Calculated properties

Within PET-OMAD-S (machine-learned potential), α-WB (space group I41/amd) is found to have a volume per atom of 10.3 Å^3/atom. Measurements on it find a volume of 10.27 Å³/atom (diffraction).

TiTaSiGe (space group Pmmm) was studied in PET-OMat-S (machine-learned potential), where its volume per atom equals 16.0 Å^3/atom.

beta-PdZn (space group P4/mmm) was studied in PET-OMat-S (machine-learned potential), where its volume per atom equals 14.5 Å^3/atom. In the lab, it shows a volume of 14.06 Å³/atom (diffraction).

TiSi (titanium monosilicide) (space group Cmmm) (-0.8% equibiaxial strain in (010)) was studied in GGA-PBEsol, where its volume per atom equals 14.0 Å^3/atom.

Within PBE+U, K6MnO4 (space group P63mc) is found to have a volume per atom of 19.9 Å^3/atom.

Within PET-OMat-S (machine-learned potential), LaGa3Te4 (space group I422) is found to have a volume per atom of 28.3 Å^3/atom.

Within GGA-PBE, LiFe2ZnAs2 (space group P4mm) (-1% uniaxial strain parallel to [001]) is found to have a volume per atom of 14.3 Å^3/atom.

Within PBE+D3, B2AlP2As (space group P3m1) (-1.2% uniaxial strain parallel to [0001]) is found to have a volume per atom of 15.0 Å^3/atom.

HfTiO4 (hafnium titanate) (space group Cm) was studied in SevenNet-0+D3(BJ) (machine-learned potential), where its volume per atom equals 13.3 Å^3/atom.

Within GGA-PBEsol, Sc3BSn (space group Pm-3m) is found to have a volume per atom of 19.5 Å^3/atom. As measured, Sc3BSn (Pm-3m) has a volume of 19.10 Å³/atom (diffraction).

GeSiO4 (space group C2) was studied in MACE-MPA-0+D3(BJ) (machine-learned potential), where its volume per atom equals 15.5 Å^3/atom.

Ga2PAs (space group P3m1) (P3m1-type order, 17% pairs of dissimilar atoms) was studied in GFN1-xTB (tight binding), where its volume per atom equals 23.2 Å^3/atom.

Within LDA, SnSb (space group P6/mmm) (at 1.5 GPa) is found to have a volume per atom of 26.2 Å^3/atom. Measurements on SnSb (Fm-3m) at ambient pressure find a volume of 28.79 Å³/atom (diffraction).

WMoRu6 (space group P-6m2) (+3% equibiaxial strain in (0001)) was studied in GGA-PBEsol, where its volume per atom equals 14.4 Å^3/atom.

Ge7Si (space group Amm2) was studied in GGA-PBE, where its volume per atom equals 23.5 Å^3/atom.

Ga2AlAs3 (space group I-4m2) was studied in MACE-MPA-0 (machine-learned potential), where its volume per atom equals 23.6 Å^3/atom.

Ga5InN6 (space group P3m1) was studied in GGA-PBE, where its volume per atom equals 12.4 Å^3/atom.

Within LDA, Sn2Si3Ge5 (space group Imm2) (-1.5% uniaxial strain parallel to [010]) is found to have a volume per atom of 22.8 Å^3/atom.

Within GGA-PBEsol, Au3Cu3Sn2 (space group Pm) is found to have a volume per atom of 16.6 Å^3/atom.

CrB-type vanadium monoboride (+1.5% equibiaxial strain in (001)) was studied in PET-OMat-S (machine-learned potential), where its volume per atom equals 9.3 Å^3/atom. In the lab, unstrained VB (Cmcm) shows a volume of 9.16 Å³/atom (295 K, diffraction).

Within PET-MAD-S 1.6 (machine-learned potential), Al2GaP3 (space group Imm2) is found to have a volume per atom of 20.4 Å^3/atom.

Al2SbAs (space group P-4m2) was studied in GGA-PBE (remark: doubtful), where its volume per atom equals 26.8 Å^3/atom.

Sn3Ge5 (space group Pmm2) was studied in r²SCAN, where its volume per atom equals 27.3 Å^3/atom.

Within PET-OMat-S+D3(BJ) (machine-learned potential), WMoO4 (space group P-6m2) (-2% equibiaxial strain in (0001)) is found to have a volume per atom of 11.2 Å^3/atom.

Li2Sr2Mg2O5 (space group P-3m1) was studied in PBE+D3, where its volume per atom equals 11.9 Å^3/atom.

Within GGA-PBEsol, rhombohedral perovskite mercury titanate (space group R-3c) (-2% uniaxial strain parallel to [1-100]) is found to have a volume per atom of 11.3 Å^3/atom.

FeCoB2 (space group Pmn21) (+0.75% biaxial strain in the (010) plane) was studied in MACE-MPA-0 (machine-learned potential), where its volume per atom equals 7.8 Å^3/atom.

Within MACE-MPA-0 (machine-learned potential), MgHgO2 (space group P3m1) is found to have a volume per atom of 15.0 Å^3/atom.

Within GGA-PBE, PdSb2 (palladium diantimonide) (space group C2/c) is found to have a volume per atom of 26.8 Å^3/atom. Measurements on PdSb2 (Pa-3) find a volume of 22.51 Å³/atom (diffraction).

Within GGA-PBEsol, Y2Sc2InN5 (space group R3m) (-2.25% uniaxial strain parallel to [0001]) is found to have a volume per atom of 12.5 Å^3/atom.

Within PET-OMat-S (machine-learned potential), CoPt2NiSi4 (space group Pm) (+1% uniaxial strain parallel to [001]) is found to have a volume per atom of 13.6 Å^3/atom.

Within r2SCAN+rVV10, Hg2CrO4 (space group C2/c) is found to have a volume per atom of 16.1 Å^3/atom.